Simulation summary

According to B1WC, SrGeP2O8 [C2/m, no. 12] has a calculated smallest direct gap of 6.399 eV. According to DFT (PBEsol), Mg2CdNd [Fm-3m] has a formation energy from the elements of -0.15 eV/atom. At the MS-B86bl level, the Nd-Ir-Pt compound Nd2Ir3Pt [R-3m, no. 166] shows a formation energy from the elements of -0.71 eV/atom. According to r2SCAN meta-GGA, the Sr-Pd-In compound Sr2PdIn3 [Cm, no. 8] has a DOS within ~0.2 eV of EF of 0.335 states/eV per atom, a Drude plasma energy ħω_p averaged over directions of 3.236 eV and a ρ × λ (directional average) of 31.13 10⁻¹⁶ Ω m². At the MACE-MPA-0 (machine-learned potential) level, NbVFe [Imma] (on the lattice of NbMnFe) shows a minimum optical phonon frequency ω_min at the Γ point (imaginary modes negative) of 129.2 cm-1. According to rVV10, ordered Hf0.8Zr0.2S1.2Se0.8 [P3m1, no. 156] has a me* of 0.61 m0. According to DFT (PBEsol), the silver aluminum sulfide AgAlS2 [R-3m, no. 166] has an atomic volume of 19.3 Å3/atom. In the lab, AgAlS2 (P3m1) shows a volume of 18.14 Å³/atom (diffraction). According to vdW-DF2, HgSiF6 [R-3, no. 148] has a me* of 0.65 m0.